First-principles data

Formula & Symmetry & System & Method & Result & experimental value \\
\hline
zinc-blende BeS & - & +2% biaxial strain in the (110) plane & r2SCAN meta-GGA & calculated smallest direct gap 5.891 eV & - \\
Cd1 Ge1 O4 Zn1 & Pmc21 & - & r2SCAN meta-GGA & density 6.346 g/cm³; mean distance to the nearest neighbour 1.900 Å; lattice constant a 3.332 Å; lattice constant b 7.985 Å; lattice constant c 6.184 Å; mean distance from the Zn site to its 6 nearest neighbours 2.280 Å & - \\
B1 Se1 & P-3m1 & on the lattice of BS & HSE06+D3(BJ) & calculated band gap 2.71 eV & - \\
Nb1 W3 & Ama2 & - & r2SCAN meta-GGA & resistivity at 300 K 35.7 μΩ cm & - \\
layered perovskite Sr2VO4 & - & - & MACE-MPA-0 (machine-learned potential) & volume 13.7 Å³ per atom & volume 13.22 Å³/atom (diffraction) \\
ZrIrAuZn & I-4m2 & - & r2SCAN+D3(BJ) & energy of formation -0.56 eV per atom & - \\
CuIn2SbSe2 & I-4m2 & - & HISS & volume 27.6 Å³ per atom & - \\
Li2PbI4 & C2/m & - & HSE06 hybrid DFT & calculated smallest direct gap 3.655 eV & - \\